According to r²SCAN, KScPb2O6 [Amm2] (under 4 GPa) has a theoretical band gap of 0.00 eV.
According to WC, Al5As2Sb3 [I-4m2] (+0.5% biaxial strain in the (001) plane) has a theoretical band gap of 0.70 eV.
At the LAK level, MnS2 [Pa-3] shows a theoretical band gap of 0.95 eV.
At the GGA-PBE level, PtPdNi2Si4 [Pm] ((001)-plane biaxial strain: -1%) shows a theoretical band gap of 0.00 eV.
At the r²SCAN+rVV10 level, Al3N2P [Amm2] shows a theoretical band gap of 1.04 eV.
At the LAK level, ordered MoS1.5Se0.5 [P3m1] shows a theoretical band gap of 0.88 eV. Measurements on MoS1.5Se0.5 (alloy, P63/mmc) find an optical gap of 1.79 eV (1 layer, photoluminescence).
At the HSEsol level, ordered Sn0.5Ge0.5Se [R-3m] ((0001)-plane biaxial strain: -1%) shows a theoretical band gap of 0.00 eV.
At the GGA-PBE level, Li2MnCr3O8 [P63mc] (in the unit cell of Li2MnV3O8) shows a theoretical band gap of 0.00 eV.
At the rVV10 level, FeBr3 [R-3] ((0001)-plane biaxial strain: +2.4%) shows a theoretical band gap of 0.42 eV.
According to HSE06@PBE, Hf3SiO8 [P2/m] has a theoretical band gap of 4.88 eV.
At the GGA-PBE level, SnGeSb4Te8 [Cm] (uniaxially strained by -2% along [001]) shows a theoretical band gap of 0.00 eV.
According to GGA-PBEsol, MgPt4Sn [F-43m] has a theoretical band gap of 0.00 eV.
At the GGA-PBE level, ScPb2SbO6 [Fm-3m] ((001)-plane biaxial strain: +3%) shows a theoretical band gap of 2.29 eV.
At the GGA-PBE level, GeSi5C6 [P3m1] (under 4 GPa) shows a theoretical band gap of 1.74 eV.
According to r²SCAN, In2SbAl2As5 [R3m] has a theoretical band gap of 0.00 eV.
At the LDA level, a sheet of ZrSSe shows a theoretical band gap of 0.44 eV.